Calculations on Li4CuNBrCl (space group Imm2) with evGW@r²SCAN yield a computed band gap of 2.85 eV.
Calculations on LaYPtPd (space group Amm2) with HSEsol yield a computed band gap of 0.00 eV.
Calculations on Co2N (space group Pnnm) with HSEsol yield a computed band gap of 0.00 eV.
With DD-PBE0, we obtain for Ti3SO5 (space group P31m) a computed band gap of 3.57 eV.
Calculations on GaAl5N6 (space group P3m1) with PBEsol yield a computed band gap of 2.79 eV.
Calculations on MoZn2 (space group R-3m) (on the lattice of MoPd2) with LDA yield a computed band gap of 0.00 eV.
With HSE06, we obtain for ScNbO4 (space group Cmc21) (biaxially strained by +2.4% in the (001) plane) a computed band gap of 4.36 eV. When unstrained ScNbO4 (monoclinic wolframite-type, P2/c) is measured, the band gap is 4.8 eV (powder, UV-vis diffuse reflectance).
With HSE06, we obtain for Lu2C3N6 (space group C2/m) (with the lattice vectors of Y2C3N6) a computed band gap of 3.65 eV.